formula; space group; case; measured; theory; remark; result
RuOsTe4; P2/m, monoclinic; (110) slab, 12.8 Å thick film; -; GGA-PBEsol; -; calculated smallest direct gap 0.343 eV
Sn2S3Te; C2/m; -; -; HSE03; -; calculated smallest direct gap 1.121 eV
In2AlAs3; Imm2; (010) surface, 12.6 Å film; -; HSE06@PBE; -; calculated smallest direct gap 1.500 eV
Mg3BN3; P4/mmm; (110) surface, 8.7 Å film; -; optB88-vdW; -; calculated smallest direct gap 1.000 eV
BaZrN2; P4/nmm, tetragonal; (100) slab, 8.3 Å thick film; bulk BaZrN2 (P4/nmm): smallest direct gap 1.99 eV (298 K, diffuse reflectance); HSE; -; calculated smallest direct gap 2.299 eV
AlNbO4; C2/c; (110) surface, 8.6 Å film; -; LAK; -; calculated smallest direct gap 2.843 eV
BeZnTe2; Pna2_1, orthorhombic; -; -; HSE12; -; "calculated smallest direct gap 2.993 eV; hole effective mass mh* harmonically averaged over directions 0.332 mₑ"
K2PbSSe; P2_1/m, monoclinic; -; -; optB88-vdW; -; calculated smallest direct gap 1.434 eV
CeTi2O6; P-31m, trigonal; (10-11) slab, 13.0 Å thick film; bulk CeTi2O6 (C2/m): band gap 2.7 eV; HSE; -; calculated smallest direct gap 3.475 eV
InAlPSb; Cc, monoclinic; (010) slab, 17.0 Å thick film; -; HISS+SOC; -; calculated smallest direct gap 2.018 eV
In4GaAs2Sb3; Imm2; (100) surface, 8.9 Å film; -; r²SCAN+D3(BJ); -; calculated smallest direct gap 0.899 eV
ordered GeS0.5Te0.5; P2_1/m, monoclinic; (110) slab, 6.6 Å thick film; -; GGA-PBEsol; -; calculated smallest direct gap 1.002 eV
ordered Cd0.6Zn0.4S; -; slab cut parallel to the (100) plane, ~8 Å thick ({110} of the parent cubic lattice), outermost S replaced by Te; -; HSE; -; calculated smallest direct gap 2.025 eV
SrCa8Bi6; R-3, rhombohedral; (0001) slab, 14.5 Å thick film; -; HSE; -; calculated smallest direct gap 1.543 eV
RbHgF2Br; P21/m; (110) surface, 7.8 Å film; -; HISS; -; calculated smallest direct gap 4.667 eV
InGa5Te3Se3; Cm, monoclinic; 2D sheet, layer count 1; -; HISS; -; calculated smallest direct gap 2.649 eV
CdSn4Se5; I4/m; (100) surface, 18.6 Å film; -; r²SCAN; doubtful: the cells may differ in a second way, such as a distortion that only some of them made, so their differences needn't come from the stated change; calculated smallest direct gap 1.057 eV
Mg2Cd2HgTe5; Imm2, orthorhombic; (100) slab, 6.9 Å thick film; -; HSE; -; calculated smallest direct gap 2.456 eV
Zn2SiF8; C2/m; (100) surface, 8.7 Å film; -; mBEEF; -; calculated smallest direct gap 4.853 eV
ScAl5N6; P31m; (10-10) surface, 14.3 Å film; -; DFT-LDA; -; calculated smallest direct gap 3.239 eV
MgZnSi2O6; C2/c, monoclinic; (001) slab, 9.9 Å thick film; -; r²SCAN+rVV10; -; calculated smallest direct gap 3.102 eV
ordered As2S1.5Te1.5; Cm, monoclinic; 2D sheet, layer count 1; -; HSE06@PBE; -; calculated smallest direct gap 1.576 eV
Ba2Se3; P-1; (010) surface, 9.8 Å film; -; r²SCAN+SOC; -; calculated smallest direct gap 2.250 eV
Cs2LaAgI6; -; slab cut parallel to the (10-10) plane, ~7 Å thick, outermost I replaced by Br; -; r²SCAN; -; calculated smallest direct gap 3.255 eV
MgZn2SSe2; I-4m2; -; -; r²SCAN-L; -; calculated smallest direct gap 2.200 eV
Sr3As2; P-3m1, trigonal; (0001) slab, 6.7 Å thick film; -; HSE; -; calculated smallest direct gap 2.028 eV
FrLiPo; P4/nmm; -; -; optB86b-vdW; -; calculated smallest direct gap 1.242 eV
BaScCuSe3; P21/m; (010) surface, 6.0 Å film; -; AM05; -; calculated smallest direct gap 0.922 eV
BaI4; P-1; -; -; GGA-PBEsol; -; calculated smallest direct gap 1.642 eV
KNa2VO4; I-42m; -; -; HSE; -; "calculated smallest direct gap 5.665 eV; hole effective mass mh* harmonically averaged over directions 3.979 mₑ"
ZrCoGe; Pnma, orthorhombic; (010) slab, 3.9 Å thick film; -; HSE; doubtful; calculated smallest direct gap 0.364 eV
Ag2GeSTe2; Cmc2_1, orthorhombic; (010) slab, 3.6 Å thick film; -; HSE; -; calculated smallest direct gap 2.283 eV